Task: estimate the DFT (PBEsol) result for Sn2GeSi (No. 25).
Answer: longest distance from Sn to its first shell of neighbours 2.764 Å

Task: estimate the PBE+D3(BJ) result for SbB7N8 (No. 25).
Answer: theoretical band gap 0.00 eV

Q: What does PBE+D3(BJ) give for CaH2 (No. 137) (at 16 GPa)?
A: The enthalpy relative to the P42/mnm structure is -255.4 meV/atom.

Task: estimate the HSE06@PBE result for InAl3N4 (No. 186).
Answer: theoretical smallest direct gap 3.905 eV

Q: What does SCAN give for Rh6ScAsP3 (No. 174) (remark: doubtful: it includes the strain energy of another functional's geometry)?
A: The formation energy is -0.90 eV per atom.

Q: What does DFT (PBE) give for HfAg2BaTe4 (No. 35) (at 4 GPa)?
A: The lattice constant a is 8.428 Å, the lattice constant b is 10.22 Å, the lattice constant c is 5.713 Å, the density is 7.029 g/cm³, the mean distance to the nearest neighbour is 2.806 Å and the mean distance from the Hf site to its 4 nearest neighbours is 2.697 Å.

Task: estimate the DFT (PBE) result for CuRuTaTi (No. 216) (-0.8% (001) biaxial strain).
Answer: density of states within about 0.2 eV of the Fermi level 0.808 states/eV per atom, mean Fermi velocity 2.624 10⁵ m/s, energy relative to the unstrained cell 0.277 meV/atom and mean in-plane stress, positive in tension -0.241 GPa

Task: estimate the HSE06@PBE result for CsLiSO4 (P63).
Answer: theoretical band gap 7.15 eV

Q: What does DFT (PBE) give for Sn3Cu5Au4 (No. 156)?
A: The density of states within about 0.4 eV of the Fermi level is 0.259 states/eV per atom.

Q: What does r2SCAN meta-GGA give for NiYBaF7 (No. 15)?
A: The net magnetic moment is 0.20 μB per atom.

Q: What does r2SCAN meta-GGA give for Ge7C (No. 31)?
A: The bulk modulus is 82 GPa.

Q: What does PET-MAD-S 1.6 (machine-learned potential) give for TaBiSr2O6 (No. 38) (at 3 GPa)?
A: The volume is 15.7 Å³ per atom.

Task: estimate the DFT (PBEsol) result for Sn3GeSi2N8 (No. 6).
Answer: mean electron effective mass 0.23 electron masses

Task: estimate the DFT (PBEsol) result for B2 AlPd (No. 221).
Answer: volume 14.2 Å³ per atom

Task: estimate the GFN1-xTB (tight binding) result for corundum-type Ti2O3 (R-3c) (+1% uniaxial strain along [0001]).
Answer: theoretical band gap 0.00 eV
When unstrained Ti2O3 (α, R-3c) is measured, the band gap is 0.1 eV (approximate value).

Task: estimate the DFT (PBEsol) result for Al2NiRu (No. 123) (ε_[001] = +3.6%, uniaxial).
Answer: theoretical band gap 0.00 eV

Task: estimate the r2SCAN meta-GGA result for MgZn4O5 (C2/m).
Answer: theoretical band gap 2.09 eV
In experiments on Mg0.2Zn0.8O (wurtzite, P63mc), the band gap is 3.58 eV (film, 300 K, UV-Vis transmittance and reflectance).

Task: estimate the DFT (PBEsol) result for MgGeN2 (No. 33) (in the MgSiN2 lattice).
Answer: theoretical smallest direct gap 3.453 eV
In the lab, MgGeN2 (Pna21) shows a band gap of 4.28 eV (film, optical transmittance).

Q: What does DFT-LDA give for TiNbPb2O6 (No. 99) (remark: doubtful)?
A: The formation energy is -2.60 eV per atom.

Q: What does r2SCAN meta-GGA give for NiPdSi2 (P21) (+4.5% biaxial strain in the (100) plane)?
A: The lattice constant a is 4.225 Å, the lattice constant b is 5.101 Å, the lattice constant c is 4.874 Å, the density is 7.005 g/cm³, the mean distance to the nearest neighbour is 2.336 Å and the strain normal to the (100) plane is -5.545 %.

Task: estimate the r2SCAN meta-GGA result for GaAlAs2 (P3m1).
Answer: volume 22.8 Å³ per atom

Q: What does PET-MAD-S 1.6 (machine-learned potential) give for RbPb2PBr2 (P-6m2) (-2% biaxial strain in the (0001) plane)?
A: The energy relative to the unstrained cell is 4.100 meV/atom and the mean in-plane stress, positive in tension is -1.038 GPa.

Task: estimate the PET-OMAD-S (machine-learned potential) result for Bi2InAg9 (No. 187).
Answer: formation energy 0.14 eV per atom

Q: What does DFT (PBE) give for InCu2ScO4 (No. 10) (-1% (001) biaxial strain)?
A: The longest distance from In to its first shell of neighbours is 2.222 Å and the strain normal to the (001) plane is 0.609 %.